formula & space group & case & method & remark & result & experimental value \\
\hline
AsTe2 & C2/m & +3% shear strain between [001] and [010] & LDA & without LO-TO splitting & highest Γ-point phonon frequency 195 1/cm & - \\
CsRbCd$_{2}$As$_{2}$ & No. 164 & - & GGA-PBEsol & - & C$_{44}$ 12.13 GPa; Voigt-Reuss-Hill Poisson ratio ν$_{VRH}$ 0.245; longitudinal sound velocity v$_{l}$ (polycrystalline) 3.179 km/s; S-wave velocity of the polycrystalline material 1.848 km/s; Θ$_{D}$ (elastic) 190.7 K & - \\
CuPO2 & I-42d & - & MACE-MPA-0 (machine-learned potential) & without LO-TO splitting & highest Γ-point phonon frequency 385 1/cm & - \\
Sn5S4Se & I4/mmm & - & GGA-PBEsol & - & formation enthalpy -0.46 eV per atom & - \\
NbWRu6Si4 & I4/mmm, No. 139 & -1% uniaxial strain along [001] & HSE & - & computed band gap 0.00 eV & - \\
Au$_{3}$NbSe$_{4}$ & No. 215 & - & r²SCAN & without LO-TO splitting & highest Γ-point phonon frequency 265 1/cm & - \\
AgAl & P4/mmm & - & HSE & doubtful: it includes the strain energy of another functional's geometry & formation enthalpy 0.01 eV per atom & - \\
ordered InSe$_{0.75}$S$_{0.25}$ & No. 160 & +0.5% uniaxial strain along [11-20] & r2SCAN+D3(BJ) & - & mean atomic volume 28.8 A^3/atom & - \\
CuInSiGeO$_{6}$ & No. 146 & - & SG4 & - & mean atomic volume 9.5 A^3/atom & - \\
SiGeTe$_{2}$I$_{2}$ & No. 2 & - & BEEF-vdW & - & mixing enthalpy with respect to C2/m SiTeI and C2/m GeTeI 1.462 meV/atom & - \\
Ag$_{2}$FeBr$_{4}$ & No. 65 & - & optB88-vdW & - & mean atomic volume 26.0 A^3/atom & - \\
TaRhCo & No. 194 & -1.5% biaxial strain in the (0001) plane & r²SCAN & - & mean atomic volume 13.4 A^3/atom & - \\
PtIrAl2 & Fm-3m & - & LDA & - & mean atomic volume 13.6 A^3/atom & - \\
Y$_{2}$Co$_{2}$Ga & No. 71 & - & r²SCAN & - & density of states within about 0.4 eV of the Fermi energy 0.829 states/eV per atom & - \\
KAgF$_{6}$ & No. 166 & at 3 GPa & GGA-PBEsol & without LO-TO splitting & highest Γ-point phonon frequency 630 1/cm & - \\
MnGa2Se4 & I-4 & -2.4% biaxial strain in the (001) plane & LDA & - & highest spin magnetic moment among all atomic sites 3.936 Bohr magnetons; strain energy 4.674 meV/atom; ⟨σ$_{∥}$⟩ (tension positive) -1.368 GPa & unstrained MnGa2Se4 (I-4): ordered moment 4.8 μB (for Mn, neutron powder diffraction at 4.2 and 3 K) \\